ordered BiSbSe1.5Te1.5 (Cm) (4.5 GPa) was studied in PBE+D3(BJ), where its volume equals 27.4 Å³/atom.

When Co (P63/mmc) is measured, the volume is 11.07 Å³/atom (diffraction). Within EAM (force field), alpha-cobalt (P63/mmc) is found to have a volume of 11.1 Å³/atom.

Within r2SCAN+D3(BJ), S8TaW3 (Pmm2) ((010)-plane biaxial strain: +2%) is found to have a volume of 18.9 Å³/atom.

ordered Ga0.75Al0.25N (Cm) (+1.2% axial strain in the [001] direction) was studied in PBEsol, where its volume equals 11.2 Å³/atom.